## trigonal LiNbO3, -1% uniaxial strain along [1-100]
AM05 results
remark: doubtful
effective mass of electrons: 1.09 m_e

## WMoSe4, sheet
DFT-LDA results
electron affinity (EA): 3.91 eV

## SnSi5C6 (Cm), -1% biaxial strain in the (001) plane
GFN1-xTB (tight binding) results
remark: doubtful
effective mass of electrons: 0.42 m_e

## tetragonal BiLa2O6Ti (P4/mmm)
MACE-MPA-0 (machine-learned potential) results
lowest ω_opt(Γ) (< 0 if imaginary): -256.5 1/cm

## Ba2PbZrO6 (P4/mmm)
MACE-MPA-0 (machine-learned potential) results
remark: without LO-TO splitting
maximum zone-center phonon frequency (no LO-TO splitting): 634 1/cm

## tetragonal BaCaO4Ti (I4mm)
MACE-MPA-0 (machine-learned potential) results
lowest ω_opt(Γ) (< 0 if imaginary): -93.83 1/cm

## cubic perovskite BaRuO3 (Pm-3m), at 6 GPa
r²SCAN results
DOS within ~0.2 eV of E_F: 0.252 states/eV per atom
spin polarization near the Fermi level: -52.89 %
maximum local spin moment: 1.202 Bohr magnetons

## rhombohedral O3SnSr (R-3)
GGA-PBEsol results
remark: without LO-TO splitting
maximum zone-center phonon frequency (no LO-TO splitting): 594 1/cm

## ZrNbC2 (P4/mmm), on the lattice of TiNbC2
GGA-PBEsol results
DOS within ~0.2 eV of E_F: 0.287 states/eV per atom
average Fermi velocity: 7.025 10⁵ m/s

## tetragonal AgMn6N2Zn (P4/mmm)
DFT-LDA results
DOS within ~0.2 eV of E_F: 1.010 states/eV per atom
spin polarization near the Fermi level: -14.79 %
maximum local spin moment: 2.680 Bohr magnetons

## cubic CsSnBr3 (Pm-3m), -1% uniaxial strain along [110]
PET-OMat-S (machine-learned potential) results
cell volume per atom: 41.0 Å^3/atom

## monoclinic ordered In0.8Al0.2P (Cm)
PET-MAD-S 1.6 (machine-learned potential) results
Hill-averaged shear modulus G_H: 33.47 GPa
VRH-averaged elastic modulus E: 86.13 GPa

## wurtzite Si0.5Ge0.5 (P6_3mc)
GFN1-xTB (tight binding) results
lowest ω_opt(Γ) (< 0 if imaginary): 62.37 1/cm

## Bi (C2/m)
GGA-PBEsol results
a: 6.935 Å
b-axis length: 6.056 Å
lattice parameter c: 3.342 Å
density: 10.74 g/cm³
avg. NN distance r_NN: 3.178 Å
β (conventional cell): 113.0 degrees
measured: Bi (A7, R-3m): density = 9.8 g/cm³ (293 K)

## GeSiS4 (I-4)
GGA-PBE results
remark: without LO-TO splitting
maximum zone-center phonon frequency (no LO-TO splitting): 509 1/cm

## tetragonal FeGa7Gd2 (P4mm)
PBE+U results
maximum local spin moment: 6.940 Bohr magnetons

## hexagonal LiNRu (P6_3mc), +1.6% biaxial strain in the (0001) plane
GGA-PBE results
calculated minimum direct band gap: 0.913 eV

## wurtzite BeS (P63mc)
TPSS results
effective mass of electrons: 0.41 m_e

## GaN
SevenNet-0 (machine-learned potential) results
remark: without LO-TO splitting
maximum zone-center phonon frequency (no LO-TO splitting): 633 1/cm
measured: highest zone-centre phonon = 692 cm⁻¹ (300 K, inelastic x-ray scattering)

## tetragonal GeHfO8Si2 (I-4m2), +2% biaxial strain in the (110) plane, other dimensions held
HSE06@PBE results
calculated minimum direct band gap: 2.727 eV

## tetragonal Ba2MnNiO6 (P4/mmm), -1% uniaxial strain along [110]
PET-OMat-S (machine-learned potential) results
cell volume per atom: 13.1 Å^3/atom

## CaMnN2 (P63/mmc), +1.5% biaxial strain in the (11-20) plane
GGA-PBE results
maximum local spin moment: 2.868 Bohr magnetons
ΔE vs. the undeformed cell: 5.275 meV atom⁻¹
direction-averaged in-plane stress σ_ip (positive for tension): 5.325 GPa

## tetragonal Al2HfO6Sr (P4/mmm)
r²SCAN results
calculated minimum direct band gap: 3.253 eV

## hexagonal S2W (P6_3/mmc), -1.5% uniaxial strain along [1-100]
PET-OMat-S+D3(BJ) (machine-learned potential) results
cell volume per atom: 17.5 Å^3/atom
measured: unstrained S2W (P63/mmc): volume = 17.68 Å³/atom (diffraction)

## Sn2GeSiO8 (C2/m)
WC results
calculated minimum direct band gap: 1.494 eV

## MgO, 2D form
DFT-LDA results
avg. NN distance r_NN: 2.012 Å
vertical distance between the top and bottom atoms: 2.173 Å
a: 2.845 Å
mean Mg-site bond distance (CN = 5): 2.035 Å

## trigonal CoFe (P3m1)
GGA-PBE results
calculated band-gap energy: 0.00 eV
measured: CoFe (phase not stated): band gap = 0 eV (metallic, no gap)

## tetragonal Nb4Ru8TaTi3 (P4mm), +1% biaxial strain in the (100) plane
r²SCAN results
cell volume per atom: 15.5 Å^3/atom

## rhombohedral AlGaS3 (R-3c)
PBEsol+D3(BJ) results
remark: doubtful: it includes the strain energy of another functional's geometry
formation energy per atom: -0.87 eV atom⁻¹

## tetragonal Ga2Ir2Zn (I4/mmm)
SevenNet-l3i5 (machine-learned potential) results
formation energy per atom: -0.09 eV atom⁻¹

## tetragonal Co8MoNb3 (P-4m2), at 6 GPa
DFT-LDA results
remark: doubtful: a missing or small moment may come from starting with too little spin, or none
DOS within ~0.4 eV of E_F: 1.612 states/eV per atom

## B3 OZn
rigid-ion Morse (force field) results
cell volume per atom: 11.7 Å^3/atom
measured: OZn (P63mc): volume = 11.80 Å³/atom (diffraction)